ScGe₂InTe₅ (P3m1), +1% biaxial strain in the (0001) plane by LDA (remark: doubtful: it includes the strain energy of another functional's geometry) → energy relative to the unstrained cell 11.75 meV/atom
IrPt₂NiSi₄ (Pm) by SevenNet-0 (machine-learned potential) → shear modulus (Hill average) 35.58 GPa, Young's modulus (Hill average) 99.13 GPa
AgZr2 (Cmmm) by AM05 (remark: doubtful: it includes the strain energy of another functional's geometry) → energy of formation 0.04 eV per atom
Ni2PAs (Amm2) by PBEsol → lattice constant a 4.908 Å, lattice constant b 3.495 Å, lattice constant c 18.21 Å, density 7.121 g/cm³, mean distance to the nearest neighbour 2.319 Å, shortest distance from P to its first shell of neighbours 2.266 Å
Cu2Ag5In3 (Pm), at 1.5 GPa by PBE → volume 18.8 Å³ per atom
NaCu₃O₂ (R3̄m) by SevenNet-l3i5 (machine-learned potential) → volume 15.0 Å³ per atom
ordered HgS₀.₅Te₀.₅ (P3m1), -2% uniaxial strain along [0001] by PET-OMat-S (machine-learned potential) → volume 31.7 Å³ per atom
L12 LaPd₃, -2% biaxial strain in the (001) plane by LDA (VWN) (remark: doubtful) → density of states within about 0.2 eV of the Fermi level 0.241 states/eV per atom
delta′-niobium nitride by PBEsol (remark: without LO-TO splitting) → top optical phonon 662 cm⁻¹
PdSi (Pm-3m) by PW91 → density of states within about 0.2 eV of the Fermi level 0.394 states/eV per atom, mean Fermi velocity 8.471 10⁵ m/s, shear modulus (Hill average) 20.30 GPa, Young's modulus (Hill average) 58.02 GPa, energy relative to the P213 structure 98.04 meV/atom, Poisson's ratio (Hill average) 0.429
ordered Mo₀.₇₅W₀.₂₅Se₂ (Pmm2), -0.75% biaxial strain in the (010) plane by LDA → hole mass (harmonic mean over directions) 0.955 m_e
ordered Zr₀.₂₅Ti₀.₇₅O₂ (C2/m), +1% biaxial strain in the (001) plane by rigid-ion Morse (force field) → volume 11.1 Å³ per atom
In₄Al₃P₇ (R3m), on the lattice of In4Ga3P7 by PBE → mean distance to the nearest neighbour 2.459 Å, mean distance from the Al site to its 4 nearest neighbours 2.440 Å
Nb2S5 (I4/mmm) by PBE → density of states within about 0.2 eV of the Fermi level 0.454 states/eV per atom
HfAg₃ (Pm3̄m), on the lattice of HfRh3 by PET-OMat-S (machine-learned potential) → shear modulus (Hill average) 36.57 GPa, Young's modulus (Hill average) 105.5 GPa, elastic constant C11 312.7 GPa, elastic constant C12 296.6 GPa, elastic constant C44 87.04 GPa, Poisson's ratio (Hill average) 0.442
Sr₂TiHfO₆ (I4/m) by PBE → energy of formation -3.21 eV per atom
Ga₇N₂P₃As₂ (Cm) by SevenNet-0 (machine-learned potential) → bulk modulus 67 GPa
BaAl₂HfO₆ (P4/mmm) by PBE → hole mass (harmonic mean over directions) 2.083 m_e
RuIr₃Sn₄ (R3) by PBEsol → density of states at the Fermi level 0.747 states/eV per atom
Heusler MnNi₂Sn (Fm3̄m) by PBEsol → volume 13.3 Å³ per atom [experiment: volume = 13.91 Å³/atom (diffraction)]
Al₈P₂As₃Sb₃ (P3m1) by LDA → volume 24.2 Å³ per atom
Ga4TeSe2S (R3m) by PBE+D3 → hole mass (harmonic mean over directions) 0.292 m_e
α-HGaO₂, -0.75% uniaxial strain along [010] by PBEsol → volume 8.1 Å³ per atom [experiment: unstrained HGaO2 (Pnma): volume = 8.19 Å³/atom (diffraction)]
Cs2SeBr6 (Fm-3m) by WC → computed band gap 1.73 eV